Calculations on Ce1 Rh3 in No. 221 with LAK yield a net moment of 0.00 μB per atom.
With PBE+U, we obtain for MoI2 in Cmce (remark: it relaxed far from the starting structure) a net moment of 0.22 μB per atom.
With RPBE, we obtain for europium diselenide in No. 140 a net moment of 2.33 μB per atom. Experiment gives EuSe2 (I4/mcm) a saturation moment per atom of 2.333 μB (tetragonal, single crystal, in a saturating field, 2 K, isothermal magnetisation).
Calculations on I5 La1 O16 V1 in No. 14 with BLYP yield a net moment of 0.04 μB per atom.
Calculations on Co1 Zr2 in No. 140 with RPBE yield a net moment of 0.00 μB per atom.
Calculations on C14 TiCr2 in No. 194 with rev-vdW-DF2 yield a net moment of 0.00 μB per atom.
Calculations on Heusler Ni2TiGa in No. 225 with LAK (remark: in its own antiferromagnetic order) yield a net moment of 0.00 μB per atom.
Calculations on spinel CuRh2S4 with HSEsol yield a net moment of 0.10 μB per atom.
Calculations on monazite-type europium phosphate with HSE06 yield a net moment of 1.00 μB per atom.
Calculations on Co3 Lu1 in No. 166 with HSE06+D3 yield a net moment of 1.11 μB per atom.
With SCAN, we obtain for Ge3 Zr5 in No. 193 a net moment of 0.00 μB per atom.
With r²SCAN+D3, we obtain for C14 ScMn2 in No. 194 a net moment of 0.02 μB per atom.
With BLYP, we obtain for Mn2O3 in Pbca (remark: in its own antiferromagnetic order) a net moment of 0.00 μB per atom.
Calculations on cubic thallium manganese chloride with RPBE (remark: in its own antiferromagnetic order) yield a net moment of 0.00 μB per atom.
With LAK, we obtain for Eu1 Mg2 Sb2 in No. 164 (remark: in its own antiferromagnetic order) a net moment of 0.00 μB per atom. Experiment gives Eu1 Mg2 Sb2 (P-3m1) a saturation moment per atom of 1.4 μB (trigonal CaAl2Si2-type, single crystal, in a saturating field, 1.8 K, isothermal magnetization up to 5.5 T).
Calculations on Co2 Ga1 Ti1 in No. 225 with optB86b-vdW yield a net moment of 0.25 μB per atom. Experiment gives it a saturation moment per atom of 0.188 μB (at 4.2 or 5 K).
Calculations on Mn7 O12 Si1 in No. 142 with SCAN yield a net moment of 1.45 μB per atom.
With r²SCAN+D4, we obtain for europium oxysulfate in No. 15 a net moment of 1.33 μB per atom.
Calculations on perovskite potassium cobalt fluoride with r²SCAN-L (remark: in its own antiferromagnetic order) yield a net moment of 0.00 μB per atom.
Calculations on TlCr5Se8 in C2/m with r²SCAN+D3 (remark: D3 may have made this false) yield a net moment of 1.07 μB per atom.
With r²SCAN+D4, we obtain for β-iron selenide in No. 129 (remark: in its own antiferromagnetic order) a net moment of 0.00 μB per atom.
With RPBE, we obtain for UO in Fm-3m (remark: in its own antiferromagnetic order) a net moment of 0.00 μB per atom.
Calculations on barium manganite in No. 186 with PBEsol (remark: in its own antiferromagnetic order) yield a net moment of 0.00 μB per atom.
Calculations on Co1 Pt3 in No. 221 with PBE+D3 yield a net moment of 0.70 μB per atom. Experiment gives it a saturation moment per atom of 0.61 μB.